First-principles data

GGA-PBE predicts that Rb incorporated on the K sublattice (site 4 of 4) in monoclinic K6Cl5Br (#10) (1 out of 12) has an a-axis length of 7.921 angstrom, a b lattice parameter of 4.569 angstrom, a c-axis lattice parameter of 11.20 angstrom, a mean dopant–neighbour distance over the 6 closest atoms of 3.305 angstrom and a relative change in volume per atom of 1.262 %.

GGA-PBE predicts that Cd incorporated on the Al sublattice (site 2 of 3) in monoclinic Be2Al3GaO8 (#6) (1 out of 9) has an a-axis length of 7.672 angstrom, a b lattice parameter of 3.012 angstrom, a c-axis lattice parameter of 7.754 angstrom, a mean dopant–neighbour distance over the 4 closest atoms of 2.110 angstrom and a relative change in volume per atom of 3.169 %.

GGA-PBE predicts that tetragonal KMnP (#129) (remark: not the ground state) has an a-axis length of 3.795 angstrom, a c-axis lattice parameter of 10.63 angstrom, a crystal density of 2.712 g cm⁻³, a mean nearest-neighbor separation of 2.616 angstrom and a shortest interatomic distance d_min of 2.289 angstrom. Experiment gives it a = 4.235, c = 7.617 Å (diffraction).

GGA-PBE predicts that cubic ZrNbF6 (#225) has an a-axis length of 8.360 angstrom.

PBE+D3(BJ) gives As incorporated on the S sublattice in trigonal Mo2SSe2Te (#156) (1 out of 4) an a-axis length of 3.314 angstrom, a c-axis lattice parameter of 12.69 angstrom, a mean dopant–neighbour distance over the 3 closest atoms of 2.521 angstrom and a relative change in volume per atom of 0.154 %.

GGA-PBE gives tetragonal Ti2CN (#123) an a-axis length of 3.032 angstrom, a c-axis lattice parameter of 4.290 angstrom, a crystal density of 5.126 g cm⁻³, a mean nearest-neighbor separation of 2.144 angstrom and a shortest interatomic distance d_min of 2.144 angstrom.

GGA-PBE gives Ni incorporated on the Mn sublattice in rhombohedral MnSe (#166) (1 out of 14) an a-axis length of 3.799 angstrom, a c-axis lattice parameter of 9.282 angstrom, a mean dopant–neighbour distance over the 6 closest atoms of 2.602 angstrom and a relative change in volume per atom of -1.633 %.

r²SCAN predicts that Ruddlesden–Popper Ba3Zr2O7 has an a-axis length of 4.205 angstrom and a c-axis lattice parameter of 21.85 angstrom.

r²SCAN predicts that Mn incorporated on the Zn sublattice in trigonal MgCd2ZnS4 (#156) (1 out of 4) has an a-axis length of 4.044 angstrom, a c-axis lattice parameter of 13.21 angstrom, a mean dopant–neighbour distance over the 4 closest atoms of 2.459 angstrom and a relative change in volume per atom of 0.641 %.

GGA-PBEsol gives Ge incorporated on the Sn sublattice in orthorhombic AgCu2Sn (#31) (1 out of 8) an a-axis length of 4.421 angstrom, a b lattice parameter of 4.959 angstrom, a c-axis lattice parameter of 5.527 angstrom, a mean dopant–neighbour distance over the 12 closest atoms of 2.733 angstrom and a relative change in volume per atom of -1.169 %.

r²SCAN+D3(BJ) gives orthorhombic TiMo2TaS8 (#25) an a-axis length of 3.239 angstrom, a b lattice parameter of 12.16 angstrom and a c-axis lattice parameter of 5.655 angstrom.

rev-vdW-DF2 predicts that Sb incorporated on the W sublattice in trigonal WMoS2Te2 (#156) (1 out of 4) has an a-axis length of 3.397 angstrom, a c-axis lattice parameter of 13.18 angstrom, a mean dopant–neighbour distance over the 6 closest atoms of 2.831 angstrom and a relative change in volume per atom of 3.548 %.

r²SCAN gives Sb incorporated on the Ge sublattice (site 3 of 5) in monoclinic WGeSi (#8) (with 20% antimony) an a-axis length of 8.116 angstrom, a b lattice parameter of 4.678 angstrom, a c-axis lattice parameter of 12.35 angstrom, a mean dopant–neighbour distance over the 10 closest atoms of 2.740 angstrom and a relative change in volume per atom of 3.759 %.

r²SCAN predicts that a nanosheet of MgAl2H8 has an a-axis length of 5.213 angstrom and a vertical distance between the top and bottom atoms of 6.729 angstrom.

GGA-PBEsol predicts that rutile CrO2 has an a-axis length of 4.397 angstrom, a c-axis lattice parameter of 2.890 angstrom, a crystal density of 4.994 g cm⁻³, a mean nearest-neighbor separation of 1.886 angstrom and a shortest interatomic distance d_min of 1.886 angstrom. Measurements on it find a = 4.41, c = 2.91 Å (tetragonal) and a density of 4.83 g/cm³ (rutile).

GGA-PBEsol predicts that Au2Cu (P-3m1) has an a-axis length of 2.825 angstrom, a c-axis lattice parameter of 6.649 angstrom, a crystal density of 16.53 g cm⁻³, a mean nearest-neighbor separation of 2.654 angstrom and a shortest interatomic distance d_min of 2.654 angstrom.

r²SCAN predicts that monoclinic CdZn3Se2Te2 (#6) has an a-axis length of 5.968 angstrom, a b lattice parameter of 4.226 angstrom and a c-axis lattice parameter of 8.551 angstrom.

GGA-PBE predicts that trigonal PdTe2 (#164) has an a-axis length of 4.089 angstrom, a c-axis lattice parameter of 5.204 angstrom, a crystal density of 7.970 g cm⁻³, a mean nearest-neighbor separation of 2.729 angstrom and a shortest interatomic distance d_min of 2.729 angstrom. In the lab, it shows a = 4.037, c = 5.126 Å (Cd(OH)2 type, 293 K, X-ray powder diffraction) and a density of 8.29 g/cm³ (CdI2 type, polycrystal).

r²SCAN gives hexagonal ThCd2 (#191) an a-axis length of 5.066 angstrom, a c-axis lattice parameter of 3.437 angstrom, a crystal density of 9.931 g cm⁻³, a mean nearest-neighbor separation of 3.081 angstrom and a shortest interatomic distance d_min of 2.925 angstrom. In the lab, it shows a = 5.005, c = 3.514 Å (AlB2 type).

r²SCAN predicts that monoclinic NaHS (#11) has an a-axis length of 3.901 angstrom, a b lattice parameter of 4.436 angstrom and a c-axis lattice parameter of 5.915 angstrom. In the lab, it shows a = 3.916, b = 4.454, c = 5.938 Å (4 K, neutron powder diffraction, on the paper's own axes).

PBE+D3(BJ) predicts that monoclinic PdZrWS6 (#8) has an a-axis length of 11.36 angstrom, a b lattice parameter of 3.260 angstrom and a c-axis lattice parameter of 9.802 angstrom.

GGA-PBE gives InGa4As5 (Cm) an a-axis length of 7.165 angstrom, a b lattice parameter of 4.137 angstrom and a c-axis lattice parameter of 17.08 angstrom.

GGA-PBEsol gives a (001) film of PtNi2 (about 12 Å thick ({110} on the underlying cubic axes)) an a-axis length of 2.632 angstrom, a b lattice parameter of 3.562 angstrom, a mean nearest-neighbor separation of 2.501 angstrom and a vertical distance between the top and bottom atoms of 10.05 angstrom.

rVV10 gives monoclinic ordered GeS0.5Se0.5 (#11) an a-axis length of 8.913 angstrom, a b lattice parameter of 3.837 angstrom, a c-axis lattice parameter of 11.06 angstrom, a crystal density of 4.499 g cm⁻³, a mean nearest-neighbor separation of 2.532 angstrom and a β (conventional cell) of 90.14 deg.

r²SCAN predicts that Ni incorporated on the Si sublattice in tetragonal ZrCuSiAs (#129) (with 12.5% nickel) has an a-axis length of 3.652 angstrom, a c-axis lattice parameter of 9.641 angstrom, a mean dopant–neighbour distance over the 8 closest atoms of 2.672 angstrom and a relative change in volume per atom of -0.697 %.

GGA-PBE gives orthorhombic ScTaO4 (#65) an a-axis length of 6.712 angstrom, a b lattice parameter of 6.931 angstrom and a c-axis lattice parameter of 3.135 angstrom.

GGA-PBE gives trigonal Ti3NbAl2C2 (#156) an a-axis length of 3.070 angstrom, a c-axis lattice parameter of 13.85 angstrom, a crystal density of 4.619 g cm⁻³, a mean nearest-neighbor separation of 2.313 angstrom and a shortest interatomic distance d_min of 2.102 angstrom.

GGA-PBEsol gives vanadium incorporated on the W sublattice in cubic Li2WO4 (#227) (1 out of 4) an a-axis length of 8.383 angstrom, a mean dopant–neighbour distance over the 4 closest atoms of 1.721 angstrom and a relative change in volume per atom of -1.920 %.

r²SCAN+D3(BJ) predicts that ZrO2 (P-3m1) has an a-axis length of 3.265 angstrom and a c-axis lattice parameter of 4.572 angstrom.

GGA-PBE predicts that rhombohedral ordered Mg0.5Zn0.5O (#166) has an a-axis length of 3.039 angstrom, a c-axis lattice parameter of 14.80 angstrom, a crystal density of 5.122 g cm⁻³, a mean nearest-neighbor separation of 2.134 angstrom and a shortest interatomic distance d_min of 2.123 angstrom.

GGA-PBE gives ZrAlB4 (Pmmm) an a-axis length of 3.112 angstrom, a b lattice parameter of 3.422 angstrom and a c-axis lattice parameter of 5.323 angstrom.

GGA-PBE gives P substituting for N (site 2 of 2) in Hf5C2N3 (C2/m) (1 in 9) an a-axis length of 5.693 angstrom, a b lattice parameter of 3.285 angstrom, a c-axis lattice parameter of 13.52 angstrom, a mean dopant–neighbour distance over the 6 closest atoms of 2.479 angstrom and a relative change in volume per atom of 3.318 %.